Calculated properties

[rev-vdW-DF2] Ti6Rh7Al16 in Fm-3m, neutral Mg interstitial, 29-atom cell: density of states within about 0.4 eV of the Fermi level = 0.521 states/eV per atom
[mBEEF] LaZnAl2Si in I4mm: density of states within about 0.4 eV of the Fermi level = 0.436 states/eV per atom
[PET-OMat-S (machine-learned potential)] Mg6Si2N in Fm-3m, (111) slab, 19.5 Å film: surface energy = 0.67 J/m2
[r2SCAN+D3(BJ)] Y4InSe3 in I4/mmm, neutral v_{In}, 32-atom cell, from the pure elements: formation energy = 2.10 eV
[GW (G₀W₀@r2SCAN)] monoclinic CaGe2O5, Ir_{Ca}, 1 in 4: theoretical widest gap near the Fermi level = 2.749 eV, theoretical gap between filled and empty levels = 2.749 eV
[DFT-HSE06] CsCaP in P4/nmm, neutral P interstitial, 48-atom cell: theoretical widest gap near the Fermi level = 1.288 eV, theoretical gap between filled and empty levels = 0.821 eV, net spin moment of the cell = 1 μB, largest spin moment on one atom = 0.200 μB
[DFT (LDA)] wurtzite aluminum arsenide: theoretical smallest direct gap = 1.734 eV [experimental value: AlAs (F-43m): smallest direct gap = 3.02 eV (at room temperature)]
[vdW-DF-cx] Mg4NiO5 in C2/m: magnetic moment = 0.20 μB/atom